Calculations on HfTi₂GaB [P4/mmm, no. 123] with DFT (PBEsol) yield an average DOS within approximately ±0.2 eV of the Fermi level of 0.622 states/eV per atom, a Hill shear modulus of 97.84 GPa, a VRH-averaged elastic modulus E of 236.9 GPa, a c11 of 318.0 GPa, a c12 of 49.25 GPa and a c13 of 39.22 GPa.

With DFT (PBEsol), we obtain for Sc₃NbN₄ [Cmmm, no. 65] an average DOS within approximately ±0.2 eV of the Fermi level of 0.240 states/eV per atom, a Hill shear modulus of 181.4 GPa, a VRH-averaged elastic modulus E of 436.6 GPa, an isotropic Poisson ratio (VRH) of 0.203, a polycrystalline longitudinal sound velocity of 9.461 km s⁻¹ and an isotropic aggregate VS of 5.775 km s⁻¹.

Calculations on Ti4RuAlN2 [P-6m2] with TM yield an average DOS within approximately ±0.2 eV of the Fermi level of 0.574 states/eV per atom.

Calculations on Al [Fm-3m] with DFT-LDA yield an average DOS within approximately ±0.2 eV of the Fermi level of 0.380 states/eV per atom, an average vF of 14.97 10⁵ m/s, a ħω_p (directional average) of 12.53 eV and a ρ × λ (directional average) of 4.970 10⁻¹⁶ Ω m². Measurements on it find a plasma energy of 12.5 eV (298 K, intraband Drude strength, optical) and a product of resistivity and mean free path of 7.6 10⁻¹⁶ Ω m² (single crystal, by Fuchs' model, residual resistivity against thickness).

Calculations on Lu₄SnN₂S [P6̄m2, no. 187] (same cell size and shape as Sc₄SnN₂S) with r²SCAN+SOC yield an average DOS within approximately ±0.2 eV of the Fermi level of 0.238 states/eV per atom.

Calculations on Al₅P₂As₂Bi [R3m, no. 160] (biaxial ε∥ = -1.5%, (0001) plane) with r2SCAN meta-GGA yield an average DOS within approximately ±0.2 eV of the Fermi level of 0.072 states/eV per atom, a ΔE vs. the undeformed cell of 5.128 meV per atom and a mean in-plane stress σ∥ (positive = tensile) of -2.388 GPa.

With BEEF-vdW, we obtain for rhombohedral nickel carbide an average DOS within approximately ±0.2 eV of the Fermi level of 0.658 states/eV per atom.

With r2SCAN meta-GGA, we obtain for Sr₂Cu [I4/mcm, no. 140] (same cell size and shape as Sr₂Au) an average DOS within approximately ±0.2 eV of the Fermi level of 0.780 states/eV per atom, a ħω_p (directional average) of 3.586 eV, an ωp (basal plane) of 3.485 eV, an intraband plasma energy for polarisation parallel to the c axis of 3.779 eV, a ρ × λ (directional average) of 19.56 10⁻¹⁶ Ω m² and a resistivity–mean free path product in the basal plane of 20.44 10⁻¹⁶ Ω m².

With PBEsol+SOC, we obtain for Y₂BiTe [R3̄m, no. 166] an average DOS within approximately ±0.2 eV of the Fermi level of 0.433 states/eV per atom.

With optB88-vdW, we obtain for Ca2FeCo3Si2P2 [C2] (-2.4% biaxial strain in the (001) plane) an average DOS within approximately ±0.2 eV of the Fermi level of 0.493 states/eV per atom, a ΔE vs. the undeformed cell of 13.75 meV per atom and a mean in-plane stress σ∥ (positive = tensile) of -6.582 GPa.

With DFT (PBEsol), we obtain for molybdenum mononitride (MoN) [P6̄2m, no. 189] an average DOS within approximately ±0.2 eV of the Fermi level of 0.814 states/eV per atom, a ħω_p (directional average) of 4.328 eV, an ωp (basal plane) of 4.324 eV, an intraband plasma energy for polarisation parallel to the c axis of 4.334 eV, a ρ × λ (directional average) of 9.130 10⁻¹⁶ Ω m² and a resistivity–mean free path product in the basal plane of 9.927 10⁻¹⁶ Ω m².

With WC, we obtain for W₂Ru₃Al [P4/mmm, no. 123] (same cell size and shape as Ti₂Ru₃Al) an average DOS within approximately ±0.2 eV of the Fermi level of 1.056 states/eV per atom.

Calculations on Ti₂GeSi₂ [Immm, no. 71] (same cell size and shape as Ti₂PtSi₂) with HSE06 hybrid DFT yield an average DOS within approximately ±0.2 eV of the Fermi level of 0.542 states/eV per atom.

With OFR2, we obtain for Mg2Zr2Li [I4/mmm] an average DOS within approximately ±0.2 eV of the Fermi level of 0.904 states/eV per atom.

With HSE06 hybrid DFT, we obtain for Lu₂NS [R3m, no. 160] an average DOS within approximately ±0.2 eV of the Fermi level of 0.342 states/eV per atom and an average vF of 4.866 10⁵ m/s.

With rSCAN, we obtain for ZrTiPd [P4/nmm] (+1.6% biaxial strain in the (001) plane) an average DOS within approximately ±0.2 eV of the Fermi level of 0.726 states/eV per atom.